Computed values

| formula | symmetry | case | theory | remark | atomic volume [Å^3/atom] | lab value |
|---|---|---|---|---|---|---|
| B2 RuAl | - | (110) plane strained biaxially by -1.5% | DFT-r2SCAN | - | 13.0 | unstrained RuAl (Pm-3m): volume = 13.39 Å³/atom (diffraction) |
| HfTiNiSi3 | Amm2 | - | DFT-r2SCAN | - | 14.8 | - |
| Cd3Zn3SeTe5 | P3m1 | at 1.5 GPa | SOGGA | - | 28.8 | - |
| RbSnBr3 | R-3c | - | DFT-PBEsol | - | 36.7 | - |
| CaSnSb2O8 | Cmmm | - | DFT-PBEsol | doubtful: it relaxed to a cell whose proportions differ from the given one's by over 8% | 12.5 | - |
| Rb4Li2BiSb | Amm2 | uniaxially strained by -3% along [001] | rev-vdW-DF2 | - | 40.7 | - |
| Ti2WAl3 | P2/m | - | r2SCAN+SOC | - | 15.6 | - |
| HgPbSn2Te4 | P2/m | - | DFT (LDA) | - | 29.5 | - |
| Sn3PbSe2Te2 | Fmm2 | - | DFT-r2SCAN | - | 31.4 | - |
| W2GaC | P6_3/mmc | under 3 GPa | revTPSS | - | 12.8 | - |
| SrYNO | P4/mmm | - | DFT-HSE06 | - | 15.8 | - |
| beta-tin Ge | - | - | HISS | - | 18.3 | Ge (Fd-3m): volume = 22.64 Å³/atom (298 K, diffraction) |